Simulation summary

At the GFN1-xTB (tight binding) level, Ga6AsN5 (space group No. 157) (remark: without LO-TO splitting) shows a top zone-centre optical mode of 464 cm-1.
According to CHGNet 0.3.0 (machine-learned potential), hcp Ru (space group No. 194) has a lowest zone-center optical phonon frequency (negative if imaginary) of 82.36 cm-1.
At the PBEsol level, Li2AgPb (space group No. 216) shows a N(E) within ~0.2 eV of EF of 0.262 states/eV per atom, a mean Fermi speed of 10.31 10⁵ m/s, a shear modulus (VRH average) of 19.40 GPa, an aggregate Young's modulus Y (VRH) of 51.16 GPa, an elastic modulus C11 of 55.40 GPa and an elastic modulus C12 of 42.85 GPa.
At the PBEsol level, LuCdGe (space group P63mc) shows a N(E) within ~0.2 eV of EF of 0.366 states/eV per atom.
In the lab, VO2 (monoclinic M1, P21/c) shows a bulk modulus of 213 GPa (300 K, high-pressure powder XRD). At the SevenNet-l3i5 (machine-learned potential) level, rutile VO2 (remark: doubtful: it relaxed to a cell whose proportions differ from the given one's by over 8%) shows a bulk modulus B of 232 GPa.
At the LDA level, LaSc2S4I (space group No. 123) (-3% axial strain in the [100] direction) shows a strain energy Es of 3.735 meV atom⁻¹ and a uniaxial stress (+ tensile, − compressive) of -1.282 GPa.
At the B3LYP level, Al2PSb (space group No. 115) shows a computed E_gap of 1.90 eV.
According to r²SCAN+D3(BJ), SrPbF4 (space group No. 129) (cell parameters taken from BaPbF4) has an average nearest-neighbor distance of 2.341 Å and an avg. NN distance at the Sr site (4 neighbors) of 2.507 Å.
At the r²SCAN+D3(BJ) level, anti-CdCl2-type Cs2O (under biaxial strain of -1.2% in the (0001) plane) shows a low-frequency dielectric constant of 10.9.
As measured, Co (Fm-3m) has a saturation moment per atom of 1.7 μB (fcc, approximate value). At the PBE level, Co (space group No. 225) shows a magnetic moment of 1.62 μ_B/atom.
According to PBE, GeSiO4 (space group No. 82) (-3% axial strain in the [100] direction) has an atomic volume of 15.5 Å3/atom.
According to PBEsol, TiTaO4 (space group No. 31) (under biaxial strain of +2% in the (100) plane) has a N(E) within ~0.4 eV of EF of 0.504 states/eV per atom and a largest on-site spin moment of 0.001 μB.